formula & symmetry & case & method & remark & result & experimental value \\
\hline
Yb$_7$Au$_3$ & P6$_3$mc, #186 & La$_\text{Yb}$ center (site 1 of 3), on 1 of 28 sublattice sites & PBEsol & doubtful: two programs disagree under PBEsol & energy of substitution 0.4 eV & - \\
K$_2$LiSb & Cmcm, #63 & Vac$_\text{K}^{0}$ center, 32 atoms/cell & PBEsol & doubtful: the moment doesn't fit the electron count, so bands are partly filled on this k-mesh & net magnetic moment of the simulation cell (spin only) 0.748 Bohr magnetons; highest spin moment of any atom 0.099 Bohr magnetons & - \\
PbCdSn$_2$S$_4$ & Pm, #6 & ultrathin sheet, 2L & rVV10 & doubtful: this method may have relaxed the cell to another structure than the given one & valence band maximum below the vacuum level 3.7 eV & - \\
K$_2$NaI$_3$ (100) & Immm, #71 & film 4.8 angstroms in thickness & PBEsol & - & valence band maximum below the vacuum level 5.9 eV & - \\
Ti$_3$AlP & Cmcm, #63 & - & r2SCAN & - & volume per atom 17 Å3/atom & - \\
diiridium trisulfide (Ir$_2$S$_3$) & Pbcn, #60 & (010) surface plane, film 12.0 angstroms in thickness & HSE06 & - & electron affinity 5.1 eV & - \\
La$_2$Ni$_3$ZnSi$_4$ & P$\bar{4}$m2, #115 & Si$_\text{Ni}^{0}$ center (4-fold site), 30 atoms per supercell, pure elements as reference & MACE-MPA-0 (machine-learned potential) & - & defect formation enthalpy ΔH$_f$ 0.6 eV & - \\
CaCuPtO$_4$ & Imma, #74 & Sb$_\text{Cu}$ center, on 1 of 4 sublattice sites & r2SCAN & doubtful: the moment doesn't fit the electron count, so bands are partly filled on this k-mesh & reflectance (589 nm) 19.79 %; refractive index n (λ = 589 nm) 2.567; 589 nm extinction coefficient 0.280; refractive index n (λ = 193 nm) 2.089; 193 nm extinction coefficient 1.613 & - \\
ordered In$_{0.5}$Ga$_{1.5}$NAs (11$\bar{2}$0) & R3m, #160 & film 7.2 angstroms in thickness & PBEsol & - & E$_{surf}$ 0.1 J m⁻² & - \\
SrNbO$_3$ (11$\bar{2}$0) & R$\bar{3}$c, #167 & film 11.4 angstroms in thickness & PBEsol & - & E$_{surf}$ 1.4 J m⁻² & - \\
ordered Mg$_{0.25}$Zn$_{0.75}$O & P2$_1$/m, #11 & N$_\text{O}$ center (next to 3 Mg and 3 Zn), on 1 of 16 sublattice sites & AK13 & - & net magnetic moment of the simulation cell (spin only) 1.002 Bohr magnetons; highest spin moment of any atom 0.412 Bohr magnetons & - \\
D019 TiCo$_3$ (0001) & P6$_3$/mmc, #194 & film 8.2 angstroms in thickness & BEEF-vdW & doubtful & total magnetic moment per atom 0.7 μB/atom & - \\
TaMo2 & Fd-3m & - & PET-OMAD-S (machine-learned potential) & - & bulk modulus 232 GPa & - \\
ordered Mg$_{0.125}$Cd$_{0.75}$Zn$_{0.125}$Se & P$\bar{4}$2m, #111 & - & DD-r2SCANH & - & calculated max. energy gap near E$_F$ 2.234 eV; calculated ε(lowest unoccupied) − ε(highest occupied) 2.234 eV & - \\
Co$_2$PtPd (100) & P4/nmm, #129 & film 5.3 angstroms in thickness & GAM & - & total magnetic moment per atom 1.2 μB/atom & - \\
ordered In$_{0.5}$Ga$_{0.25}$Al$_{0.25}$N & P$\bar{4}$2m, #111 & Al$_\text{In}^{0}$ center, 32 atoms per supercell, pure elements as reference & vdW-DF-C09 & doubtful: it includes the strain energy of another functional's geometry & defect formation enthalpy ΔH$_f$ -3.1 eV & - \\
Ru$_2$Si & C2/m, #12 & - & HSE06 & - & electronic density of states near the Fermi level (within about 0.2 eV) 0.440 states/eV per atom & - \\
YCuS$_2$ & P2$_1$2$_1$2$_1$, #19 & - & r2SCAN+D3(BJ)-ATM & - & volume per atom 20 Å3/atom & YCuS2 (Pnma): volume 21.06 Å³/atom (diffraction) \\
rock-salt GaP & Fm-3m & neutral Li interstitial, 32-atom cell, Ga-rich & r2SCAN & - & defect formation enthalpy ΔH$_f$ -0.6 eV & - \\
Cd3SSeTe & Imm2 & - & PBEsol & doubtful: it relaxed to a cell whose proportions differ from the given one's by over 8% & orientationally averaged effective hole mass (harmonic average) 0.146 m_0 & - \\
α-Ta2C & P-3m1 & Sc substituting for Ta, 1 in 18 & SevenNet-l3i5 (machine-learned potential) & - & energy of substitution 0.3 eV & - \\
PtNi$_3$ & Cmmm, #65 & Ni$_\text{Pt}^{0}$ center, 32 atoms/cell & GAM & - & electronic density of states near the Fermi level (within about 0.4 eV) 1.454 states/eV per atom; degree of spin polarisation around E$_F$ -76.92 %; net magnetic moment of the simulation cell (spin only) 20.82 Bohr magnetons; highest spin moment of any atom 0.789 Bohr magnetons & - \\
KScO$_2$ (11$\bar{2}$0) & P6$_3$/mmc, #194 & film 8.0 angstroms in thickness & SG4 & - & electron affinity 0.8 eV & - \\
HfTi$_2$C$_2$N & P3m1, #156 & - & HSE06 & - & calculated bandgap 0.0 eV & - \\
CaAu8Al4 & C2/m & neutral Al interstitial, 26-atom cell, from the pure elements & r2SCAN+SOC & - & defect formation enthalpy ΔH$_f$ 0.5 eV & - \\
ZrAg$_4$ & I4/m, #87 & - & LDA & - & electronic density of states near the Fermi level (within about 0.2 eV) 0.426 states/eV per atom & - \\
TiVW & P4/nmm & (100) surface, 10.8 Å film & PBEsol & - & E$_{surf}$ 2.7 J m⁻² & - \\
MnAlB (010) & C2/m, #12 & film 8.7 angstroms in thickness & PBEsol & - & electronic density of states near the Fermi level (within about 0.2 eV) 0.532 states/eV per atom; degree of spin polarisation around E$_F$ -18.92 %; highest spin moment of any atom 1.917 Bohr magnetons & - \\
Hf$_3$N (11$\bar{2}$0) & P6$_3$22, #182 & film 13.8 angstroms in thickness & PBEsol & - & WF 3.4 eV & - \\
ordered Cd$_{0.75}$Zn$_{0.25}$S$_{0.5}$Te$_{0.5}$ (11$\bar{2}$0) & P3m1, #156 & film 10.7 angstroms in thickness & MACE-MPA-0+D3(BJ) (machine-learned potential) & - & E$_{surf}$ 0.3 J m⁻² & - \\
AuZnGe (110) & F$\bar{4}$3m, #216 & film 6.4 angstroms in thickness & PBEsol & - & E$_{surf}$ 0.9 J m⁻² & - \\
D019 WIr$_3$ (0001) & P6$_3$/mmc, #194 & film 8.8 angstroms in thickness & optB88-vdW & - & WF 5.6 eV & - \\